MgTaRh2 (space group Fm-3m) by HSE (remark: doubtful: it includes the strain energy of another functional's geometry) → formation enthalpy -0.74 eV/atom
Hf6PbAs2 (space group P3) by GGA-PBEsol → average DOS within approximately ±0.4 eV of the Fermi level 0.533 states/eV per atom
RuCoPtPd (space group Pmmm), keeping the FeCoPtPd lattice by r²SCAN → net magnetization 1.10 μ_B/atom
Bi2O2Se (space group I4/mmm) by LDA → atomic volume 17.8 A^3/atom; vs lab value: volume = 18.49 Å³/atom (diffraction)
2H-WS2, under +3.6% shear between [1-100] and [0001] by HSE06+D3 → computed bandgap energy 1.67 eV; vs lab value: unstrained WS2 (2H, P63/mmc): band gap = 1.35 eV (bulk)
V2Ti3Si4 (space group P2_1/c), +1.5% biaxial strain in (001), no Poisson relaxation by PET-OMat-S (machine-learned potential) → E_strained − E_unstrained 7.216 meV/atom, avg. in-plane stress (+ = tension) 5.138 GPa
RhBiS (space group P2_13), under 3 GPa pressure by r²SCAN → lattice parameter along the a axis 6.136 Å, density 9.890 g/cm^3, mean nearest-neighbor separation 2.502 Å, average nearest-neighbor distance at the 4-coordinate S site 2.487 Å; vs lab value: RhBiS (pyrite-type derivative, P213) at ambient pressure: a = 6.138 Å (298 K), density = 9.88 g/cm³ (298 K, X-ray density)
MgMn2SSe2 (space group Imm2) by HSE (remark: not the ground state) → Debye temperature from elastic constants 248.4 K